Calculated properties

Formula & Space group & Case & experiment & Functional & Volume [Å³/atom] \\
\hline
Ta4ReWCr2 & Pmm2 & - & - & PET-OMat-S (machine-learned potential) & 15.9 \\
Mg3ZnS4 & P-43m & - & - & PET-MAD-S 1.6 (machine-learned potential) & 21.9 \\
Ti6SnGeN2 & Amm2 & superlattice with 1/1 periodicity & - & HSE06 & 13.9 \\
LuNiAl2 & Cmcm & - & - & GGA-PBEsol & 16.5 \\
Cr2HfZrTa2C6 & Pmm2 & superlattice with 1/1 periodicity & - & GGA-PBEsol & 10.8 \\
Zr2Ta2Pt4SiGe3 & P1 & superlattice with 2/2 periodicity & - & r²SCAN & 16.3 \\
CoNi3Se2S2 & Cmm2 & 1 + 1 superlattice & - & rVV10 & 17.9 \\
Heusler Co2FeGa & - & - & volume 11.80 Å³/atom (diffraction) & r²SCAN & 11.4 \\
Sr2AlInBi4 & Pmma & 2 + 2 superlattice & - & HSE06 & 30.4 \\
Nb2Co4AlGa & P4/mmm & superlattice with 1/1 periodicity & - & SCAN & 13.0 \\
Cs4Cd4P2BiSb & P4mm & superlattice with 2/2 periodicity & - & GGA-PBEsol & 32.4 \\
Ta2AsP & Imm2 & superlattice with 3/3 periodicity & - & GGA-PBEsol & 16.3 \\
BaSrPb2Br2 & R3m & superlattice with 1/1 periodicity & - & r²SCAN & 36.5 \\
La2AgAuO4 & P2 & superlattice with 2/2 periodicity & - & GGA-PBEsol & 17.8 \\
Zr2Nb2AlGa & P4/nmm & superlattice with 2/2 periodicity & - & r²SCAN & 19.2 \\
BaAu2AlGa & P21/m & superlattice with 2/2 periodicity & - & MACE-MPA-0 (machine-learned potential) & 23.5 \\
Zr2HfTiSi4 & Pm & 1 + 1 superlattice & - & PET-MAD-S 1.6 (machine-learned potential) & 16.8 \\
Co2Cu3Pd3 & Pmmn & superlattice with 2/2 periodicity & - & EAM (force field) & 12.9 \\
Al2SSe2 & I41md & - & - & HSE06 & 27.4 \\
Ag2SnAsS4 & P1 & - & - & GGA-PBEsol & 19.5 \\
molybdenum diarsenide & Cmc21 & - & MoAs2 (C2): volume 16.77 Å³/atom (diffraction) & HSE06 & 16.7 \\
Hf4Os2Al3In3 & P-3m1 & superlattice with 2/2 periodicity & - & GGA-PBEsol & 18.0 \\
BeHgSiGeAs4 & I-4 & superlattice with 3/3 periodicity & - & MACE-MPA-0 (machine-learned potential) & 22.7 \\
FeCo4ZnGa2 & P4/mmm & - & - & LDA & 10.8 \\